LDA+U gives trigonal BaTiWO6 (space group P312, No. 149) a volume of 14 Å³/atom.
HSE gives hexagonal LuNbN2 (space group P6_3/mmc, No. 194) a volume of 12 Å³/atom.
Experimentally, LaNiO3 (R-3c) has a volume of 11.30 Å³/atom (diffraction). HISS gives rhombohedral LaNiO3 (remark: doubtful) a volume of 11 Å³/atom.
vdW-DF3-opt1 gives Ti2Ru (space group I4/mmm) a volume of 15 Å³/atom.
GGA-PBEsol gives trigonal Na2TeF6 (space group P-31m, No. 162) a volume of 15 Å³/atom.
AM05 gives tetragonal Cd3Mg2SeTe4 (space group I-4m2, No. 119) (at 4 gigapascals) a volume of 30 Å³/atom.
GGA-PBEsol gives tetragonal NbPd2Pt (space group P4/mmm, No. 123) a volume of 15 Å³/atom.
r²SCAN predicts that LaCrSi2 (space group Cmcm) (remark: not the ground state) has a volume of 20 Å³/atom.
N12 predicts that tetragonal LaPdBi2 (space group P4/nmm, No. 129) has a volume of 27 Å³/atom.
HISS gives LaMnRuP2 (space group I-4m2) a volume of 16 Å³/atom.
r²SCAN gives rhombohedral Ca2PtAu3 (space group R-3m, No. 166) a volume of 20 Å³/atom.
MACE-MPA-0 (machine-learned potential) predicts that trigonal Cd2BeSSe2 (space group P3m1, No. 156) has a volume of 24 Å³/atom.
SevenNet-0+D3(BJ) (machine-learned potential) gives monoclinic In2AlP2As (space group Cm, No. 8) (at 1.5 gigapascals) a volume of 24 Å³/atom.
SCAN gives LaZrAs (space group P4/nmm) a volume of 25 Å³/atom.
HISS predicts that Ca2La4Pd3Pt3 (space group I4/mmm) has a volume of 24 Å³/atom.
HSE06+D3(BJ) gives monoclinic CaThI6 (space group C2/m, No. 12) a volume of 42 Å³/atom.
HSE gives trigonal KSrBiBr6 (space group P312, No. 149) a volume of 41 Å³/atom.
In experiments on MoO3 (Pnma), the volume is 12.69 Å³/atom (diffraction). r²SCAN+rVV10 gives molybdic oxide-II (space group P2_1/m, No. 11) a volume of 12 Å³/atom.
GGA-PBEsol gives cubic Sr4BrCl7 (space group P-43m, No. 215) a volume of 28 Å³/atom.
SOGGA11 gives tetragonal RuCoNiAl3 (space group P4mm, No. 99) a volume of 13 Å³/atom.
GGA-PBEsol predicts that orthorhombic Mo2Sn3Si (space group Fmm2, No. 42) has a volume of 19 Å³/atom.
vdW-DF-cx gives trigonal Rh2In3 (space group P-3m1, No. 164) (at 16 gigapascals) a volume of 17 Å³/atom.
GGA-PBEsol gives rhombohedral SrPtZn2 (space group R3m, No. 160) a volume of 22 Å³/atom.
HSE predicts that TlBiSe2 (space group R3m) has a volume of 31 Å³/atom.
HSE gives tetragonal Cd4SSeTe2 (space group P-42m, No. 111) a volume of 31 Å³/atom.
HSE gives monoclinic InAl2GaAs2Sb2 (space group Pm, No. 6) (ε_biax = +1.5% in the (010) plane) a volume of 28 Å³/atom.
GGA-PBEsol predicts that tetragonal Cs3Ag2Br (space group P4/mmm, No. 123) has a volume of 40 Å³/atom.
GGA-PBEsol predicts that SrAl2HfO6 (space group R3) has a volume of 11 Å³/atom.
BEEF-vdW predicts that tetragonal Ca3ZnSn2 (space group P4/mmm, No. 123) has a volume of 28 Å³/atom.
GGA-PBEsol predicts that monoclinic InAl3P2Sb2 (space group Cm, No. 8) (ε_biax = +2% in the (001) plane) has a volume of 26 Å³/atom.
r²SCAN+SOC gives orthorhombic MgCd3Te4 (space group Amm2, No. 38) a volume of 35 Å³/atom.
GGA-PBEsol gives tetragonal BSi2P (space group I-42d, No. 122) (at 4 gigapascals) a volume of 15 Å³/atom.